{"formula": "CsYF4", "sg": "R-3m", "xc": "PBE", "remark": "doubtful: it includes the strain energy of another functional's geometry", "formation energy [eV per atom]": -3.66}
{"formula": "SrHfCo2Ga10", "sg": "Pmmm", "xc": "MACE-MPA-0 (machine-learned potential)", "B0 [GPa]": 81}
{"formula": "Ba2Mn2Bi2O", "sg": "P63/mmc", "xc": "r²SCAN", "remark": "not the ground state", "density of states N(E) averaged over approximately EF ± 0.4 eV [states/eV per atom]": 0.084, "spin polarization P close to the Fermi level [%]": -14.20, "highest spin moment of any atom [Bohr magnetons]": 3.807}
{"formula": "Na3LiI4", "sg": "P-43m", "xc": "MACE-MPA-0 (machine-learned potential)", "formation energy [eV per atom]": -1.35}
{"formula": "Sc2YN3", "sg": "P-3m1", "xc": "PBEsol", "formation energy [eV per atom]": -1.98}
{"formula": "rock-salt sodium bromide", "xc": "PBE+D3", "atomic volume [Å³ per atom]": 26.5, "experiment": "volume = 26.65 Å³/atom (305 K, diffraction)"}
{"formula": "galena (PbS)", "sg": "Fm-3m", "xc": "LDA", "remark": "without LO-TO splitting", "highest-frequency Γ mode without LO–TO splitting [1/cm]": 83, "experiment": "highest zone-centre phonon = 65.04 cm⁻¹ (300 K, zone-centre TO phonon)"}
{"formula": "MoReS4", "sg": "R3m", "case": "at 3 GPa", "xc": "LDA", "density of states N(E) averaged over approximately EF ± 0.2 eV [states/eV per atom]": 0.671}
{"formula": "HfSnO4", "sg": "R-3m", "xc": "PBEsol", "length of lattice vector a [Å]": 3.543, "lattice parameter c [Å]": 35.87, "ρ_calc [g/cc]": 9.227, "average nearest-neighbor distance [Å]": 2.180, "closest interatomic contact involving tin [Å]": 2.181}
{"formula": "MoCr2Ge6", "sg": "C222", "xc": "LDA", "theoretical band-gap energy [eV]": 0.00}
{"formula": "In2Al2AsSb3", "sg": "R3m", "xc": "PET-OMAD-S (machine-learned potential)", "remark": "without LO-TO splitting", "highest-frequency Γ mode without LO–TO splitting [1/cm]": 338}
{"formula": "LaTiAl2O6", "sg": "I-42m", "case": "at 1.5 GPa", "xc": "PBE+U", "magnetic moment [Bohr magnetons per atom]": 0.10}
{"formula": "SnCSi6", "sg": "R3m", "xc": "PET-MAD-S 1.6 (machine-learned potential)", "formation energy [eV per atom]": 0.27}
{"formula": "CdAgPO4", "sg": "Cmcm", "case": "-1% biaxial strain in the (001) plane", "xc": "PBEsol", "electron effective mass [m_0]": 0.35}
{"formula": "K2TlIn", "sg": "F-43m", "xc": "PET-OMat-S (machine-learned potential)", "atomic volume [Å³ per atom]": 34.9}
{"formula": "K2BaSi4", "sg": "Ima2", "case": "+2.4% uniaxial strain along [010]", "xc": "CHGNet 0.3.0 (machine-learned potential)", "E(ε) − E(0) [meV/atom]": 0.479, "uniaxial tensile stress (negative in compression) [GPa]": 0.200}